DFT results

When intermetallic Mn₃Sn in #223 (constrained to the V₃Sn lattice) is calculated with HSE06, the bulk modulus is 158 GPa. When unstrained Mn3Sn (hexagonal kagome, antiferromagnetic, P63/mmc) is measured, the bulk modulus is 64.5 GPa (single crystal, 300 K, resonant ultrasound spectroscopy).